Q: What does r2SCAN give for CaHgO2 in R-3m?
A: The gap slope with pressure is 22.6 meV/GPa, the calculated gap slope with log volume is -1.55 eV, the calculated least direct gap slope with log volume is 1.98 eV and the hydrostatic bulk modulus is 68.5 GPa.

Q: What does r2SCAN+rVV10 give for C4F9KO3S in P-1?
A: The gap slope with pressure is -25.5 meV/GPa, the calculated gap slope with log volume is 0.46 eV, the calculated least direct gap slope with log volume is 0.46 eV and the hydrostatic bulk modulus is 18.1 GPa.

Q: What does r2SCAN give for FeH6Mg2 in Fm-3m?
A: The gap slope with pressure is 11.0 meV/GPa, the calculated gap slope with log volume is -0.94 eV, the calculated least direct gap slope with log volume is -0.94 eV and the hydrostatic bulk modulus is 85.4 GPa.
Experimentally, FeH6Mg2 (Fm-3m) has a bulk modulus of 75.4 GPa (powder, high-pressure synchrotron X-ray diffraction).

Task: estimate the r2SCAN+rVV10 result for BaCaAuBi in F-43m.
Answer: gap slope with pressure -29.2 meV/GPa, calculated gap slope with log volume 1.18 eV, calculated least direct gap slope with log volume 0.87 eV and hydrostatic bulk modulus 40.3 GPa

Q: What does r2SCAN+rVV10 give for C14H8N2S2 in P21/c?
A: The gap slope with pressure is -103 meV/GPa, the calculated gap slope with log volume is 1.35 eV, the calculated least direct gap slope with log volume is 1.35 eV and the hydrostatic bulk modulus is 13.1 GPa.

Q: What does r2SCAN give for KNaNbO5Pr in P4/nmm (remark: 4f levels left out)?
A: The gap slope with pressure is 8.7 meV/GPa, the calculated gap slope with log volume is -0.69 eV, the calculated least direct gap slope with log volume is -0.70 eV and the hydrostatic bulk modulus is 79.9 GPa.

Task: estimate the r2SCAN+U result for MgO6Si2V in C2/c.
Answer: gap slope with pressure -7.0 meV/GPa, calculated gap slope with log volume 0.86 eV, calculated least direct gap slope with log volume 0.88 eV, log moment slope with log volume 0.21 and hydrostatic bulk modulus 122 GPa

Q: What does r2SCAN give for Li2S3Ti in C2/m?
A: The gap slope with pressure is -38.3 meV/GPa, the calculated gap slope with log volume is 2.06 eV, the calculated least direct gap slope with log volume is 1.88 eV and the hydrostatic bulk modulus is 53.6 GPa.

Task: estimate the r2SCAN+rVV10 result for C17H23Cl2N3O2Zn in P1.
Answer: gap slope with pressure -82.1 meV/GPa, calculated gap slope with log volume 0.87 eV, calculated least direct gap slope with log volume 0.37 eV and hydrostatic bulk modulus 10.6 GPa

Q: What does r2SCAN+rVV10 give for AsBi3Ca6 in P21/c?
A: The gap slope with pressure is 42.0 meV/GPa, the calculated gap slope with log volume is -1.37 eV, the calculated least direct gap slope with log volume is -1.37 eV and the hydrostatic bulk modulus is 32.6 GPa.

Q: What does r2SCAN give for BaGaO5Sb in C2/c?
A: The gap slope with pressure is 80.2 meV/GPa, the calculated gap slope with log volume is -8.97 eV, the calculated least direct gap slope with log volume is -8.42 eV and the hydrostatic bulk modulus is 112 GPa.

Q: What does r2SCAN give for BaAu2F8 in I-4?
A: The gap slope with pressure is 13.1 meV/GPa, the calculated gap slope with log volume is -0.30 eV, the calculated least direct gap slope with log volume is -0.30 eV and the hydrostatic bulk modulus is 22.8 GPa.

Task: estimate the r2SCAN+U result for BaFe2O8P2 in P1.
Answer: gap slope with pressure -11.2 meV/GPa, calculated gap slope with log volume 0.74 eV, calculated least direct gap slope with log volume 0.74 eV, log moment slope with log volume 0.01 and hydrostatic bulk modulus 65.8 GPa

Q: What does r2SCAN give for Tb3CuSnSe7 in P63 (remark: 4f levels left out)?
A: The gap slope with pressure is 28.8 meV/GPa, the calculated gap slope with log volume is -1.54 eV, the calculated least direct gap slope with log volume is -1.56 eV and the hydrostatic bulk modulus is 53.6 GPa.

Q: What does r2SCAN+rVV10 give for MnS4Se2W2 in Pc?
A: The gap slope with pressure is -1.5 meV/GPa, the calculated gap slope with log volume is 0.06 eV, the calculated least direct gap slope with log volume is 0.25 eV, the log moment slope with log volume is 0.39 and the hydrostatic bulk modulus is 36.9 GPa.

Q: What does r2SCAN+U give for Ni4O8Zn in R-3m?
A: The gap slope with pressure is -31.6 meV/GPa, the calculated gap slope with log volume is 3.71 eV, the calculated least direct gap slope with log volume is 3.72 eV, the log moment slope with log volume is -0.08 and the hydrostatic bulk modulus is 117 GPa.

Task: estimate the r2SCAN result for As2CuO7Sc in C2.
Answer: gap slope with pressure 4.6 meV/GPa, calculated gap slope with log volume -0.52 eV, calculated least direct gap slope with log volume -0.84 eV and hydrostatic bulk modulus 113 GPa

Task: estimate the r2SCAN+U result for Ba3Co4O12Sr in Pmm2.
Answer: gap slope with pressure -31.9 meV/GPa, calculated gap slope with log volume 3.06 eV, log moment slope with log volume 0.94 and hydrostatic bulk modulus 96.0 GPa

Task: estimate the r2SCAN result for F6ReTl in C2/m.
Answer: gap slope with pressure -43.5 meV/GPa, calculated gap slope with log volume 0.87 eV, calculated least direct gap slope with log volume 0.50 eV, log moment slope with log volume 0.03 and hydrostatic bulk modulus 20.1 GPa

Q: What does r2SCAN+rVV10 give for InS in R3m?
A: The gap slope with pressure is -33.3 meV/GPa, the calculated gap slope with log volume is 0.93 eV, the calculated least direct gap slope with log volume is 0.93 eV and the hydrostatic bulk modulus is 27.8 GPa.

Q: What does r2SCAN+U give for CrF6In2Mg in I4/mmm?
A: The gap slope with pressure is -29.4 meV/GPa, the calculated gap slope with log volume is 2.19 eV, the calculated least direct gap slope with log volume is 2.19 eV, the log moment slope with log volume is 0.01 and the hydrostatic bulk modulus is 74.6 GPa.

Q: What does r2SCAN give for ordered Sr0.8Ca0.2F2 in I4/m?
A: The gap slope with pressure is 71.1 meV/GPa, the calculated gap slope with log volume is -5.46 eV, the calculated least direct gap slope with log volume is -5.46 eV and the hydrostatic bulk modulus is 76.8 GPa.

Task: estimate the r2SCAN result for monoclinic B2O6Zn3.
Answer: gap slope with pressure 37.0 meV/GPa, calculated gap slope with log volume -2.86 eV and hydrostatic bulk modulus 77.1 GPa

Q: What does r2SCAN give for MgHgSi2As4 in I-4?
A: The gap slope with pressure is 90.3 meV/GPa, the calculated gap slope with log volume is -6.05 eV, the calculated least direct gap slope with log volume is -6.05 eV and the hydrostatic bulk modulus is 67.0 GPa.

Q: What does r2SCAN give for BaNb2F12 in P1?
A: The gap slope with pressure is -31.5 meV/GPa, the calculated gap slope with log volume is 0.55 eV, the calculated least direct gap slope with log volume is 0.55 eV and the hydrostatic bulk modulus is 17.3 GPa.

Q: What does r2SCAN+rVV10 give for C20H26MnN4O12S2 in P-1?
A: The gap slope with pressure is -67.4 meV/GPa, the calculated gap slope with log volume is 1.63 eV, the calculated least direct gap slope with log volume is 1.65 eV, the log moment slope with log volume is -0.01 and the hydrostatic bulk modulus is 24.1 GPa.

Q: What does r2SCAN+U give for TiV3(PO4)6 in R3?
A: The gap slope with pressure is 5.3 meV/GPa, the calculated gap slope with log volume is -0.33 eV, the calculated least direct gap slope with log volume is -0.30 eV and the hydrostatic bulk modulus is 62.5 GPa.

Q: What does r2SCAN give for YScO2(O2) in Cm?
A: The gap slope with pressure is 16.5 meV/GPa, the calculated gap slope with log volume is -2.82 eV, the calculated least direct gap slope with log volume is -3.17 eV and the hydrostatic bulk modulus is 171 GPa.

Task: estimate the r2SCAN+U result for Mn3O8P2 in P21/c.
Answer: gap slope with pressure 12.0 meV/GPa, calculated gap slope with log volume -1.06 eV, calculated least direct gap slope with log volume -1.02 eV, log moment slope with log volume 0.05 and hydrostatic bulk modulus 88.9 GPa

Task: estimate the r2SCAN+rVV10 result for Ba5PtSe4 in I4/mmm.
Answer: gap slope with pressure -13.6 meV/GPa, calculated gap slope with log volume 0.55 eV, calculated least direct gap slope with log volume 0.97 eV and hydrostatic bulk modulus 40.9 GPa

Task: estimate the r2SCAN+rVV10 result for BiCu2GaSe4 in I-42m.
Answer: gap slope with pressure -23.6 meV/GPa, calculated gap slope with log volume 1.50 eV, calculated least direct gap slope with log volume 0.92 eV and hydrostatic bulk modulus 63.3 GPa

Q: What does r2SCAN give for BaSr2Sn3O9 in C2?
A: The gap slope with pressure is 70.9 meV/GPa, the calculated gap slope with log volume is -11.4 eV, the calculated least direct gap slope with log volume is -11.7 eV and the hydrostatic bulk modulus is 160 GPa.